DFT results

At the PBE level, Zr3Mo3C2N4 [P-3m1, No. 164] (remark: doubtful: it includes the strain energy of another functional's geometry) shows a ΔH_f of -0.40 eV per atom.
According to PBEsol, FeCoPdRh [Pmmm, No. 47] (remark: doubtful) has an electronic density of states near the Fermi level (within about 0.2 eV) of 1.020 states/eV per atom.
When unstrained NiGe (Pnma) is measured, the volume is 13.40 Å³/atom (diffraction). At the PBE level, orthorhombic nickel monogermanide ([010] axis strained uniaxially by +2%) shows a volume of 13.8 Å3/atom.
At the r2SCAN level, TaWNi6 [P-6m2, No. 187] (biaxially strained by -2.4% in the (0001) plane) shows a cell parameter a of 4.934 Å, a lattice constant c of 4.344 Å, a volumetric mass density of 13.00 g/cc, an average nearest-neighbour interatomic distance of 2.446 Å, a shortest Ni–neighbor distance in the first coordination shell of 2.420 Å and a maximum distance from Ni to its first-shell neighbors of 2.612 Å.